First-principles data

When a sheet of Sb3GaS4Te2 is calculated with LDA (remark: doubtful), the ionization energy is 5.20 eV.
Measurements on BAs (F-43m) find a band gap of 1.82 eV (cubic (zinc blende), single crystal, 300 K, UV-visible absorption). We ran PBE+D3(BJ) on cubic BAs and found that its calculated bandgap is 1.20 eV.
Experiment gives SiO2 (amorphous) an ionisation energy of 9.4 eV. We ran PBE0@PBE on the (110) surface of beta-cristobalite SiO2 [I-42d] (7.1 Å film) and found that its ionization energy is 9.79 eV.
We ran PBEsol+D3(BJ) on a 2D form of InS [P6_3/mmc] (1-layer-thick film) and found that its ionization energy is 6.30 eV.
When Se substituting for P in In2TeP [R-3m] (1 in 7) is calculated with LDA, the D(E) averaged from about 0.4 eV below to about 0.4 eV above EF is 0.253 states/eV per atom.
We ran r²SCAN on a (11-20)-oriented SnSi2CGe2 surface [P3m1] (film 3.8 angstroms in thickness) and found that its ⟨dNN⟩ is 2.112 angstrom, its z_max − z_min of the slab's atomic positions is 2.694 angstrom and its closest atom–atom distance is 1.785 angstrom.
We ran GGA-PBE on the (110) surface of MgZnO2 [P4/mmm] (6.4 Å film) and found that its surface energy γ is 0.71 J m⁻².
We ran HSE03 on a Bi(Sb)^{0} center in a sheet of SnBiSbTe4 (cell size N_atoms = 28) and found that its calculated largest energy gap near the Fermi level is 0.824 eV and its calculated gap between the highest occupied and lowest unoccupied levels is 0.824 eV.
We ran GGA-PBEsol on a neutral O vacancy (site 3 of 4) in Sr3VMnO8 [R3m] (26-atom cell) and found that its mean radial displacement of the defect's first coordination shell (positive outward) is 0.853 angstrom and its maximum atomic displacement in the host lattice is 0.892 angstrom.
When CaGaGe [P6_3/mmc] is calculated with GGA-PBE, the D(E) averaged from about 0.4 eV below to about 0.4 eV above EF is 0.197 states/eV per atom.
When NbSiC2 [R3m] is calculated with GGA-PBEsol, the unit-cell parameter a is 3.185 angstrom, the unit-cell parameter c is 16.59 angstrom, the calculated density is 4.957 g/cm^3, the ⟨dNN⟩ is 1.954 angstrom and the closest atom–atom distance is 1.914 angstrom.
When a Zr(i)^{0} center in Pb2ZrTiO6 [I4mm] (cell size N_atoms = 30) is calculated with r²SCAN, the calculated largest energy gap near the Fermi level is 0.553 eV and the calculated gap between the highest occupied and lowest unoccupied levels is 0.553 eV.
When CoNi3Si4 [R3] is calculated with optB88-vdW, the D(E) averaged from about 0.4 eV below to about 0.4 eV above EF is 0.352 states/eV per atom.
We ran GGA-PBE on a (0 0 1)-oriented CoNiAl2 surface [Cmcm] (film 8.2 angstroms in thickness) and found that its D(E) averaged from about 0.2 eV below to about 0.2 eV above EF is 0.579 states/eV per atom and its maximum local spin moment is 0.002 μB.
We ran BLYP+D3(BJ) on a Ga(Ge) center (6-fold site) in MgGeO3 [Cm] (25% Ga doping) (remark: doubtful) and found that its maximum local spin moment is 0.450 μB.
When a Si(Ga) center (site 2 of 3) in ordered In0.5Ga1.5O3 [Cm] (8.33% Si doping) is calculated with GGA-PBE, the unit-cell parameter a is 12.84 angstrom, the b is 3.177 angstrom, the unit-cell parameter c is 5.992 angstrom, the average distance from the dopant site to its 4 nearest neighbors is 1.670 angstrom and the relative variation of the volume per atom is 0.397 %.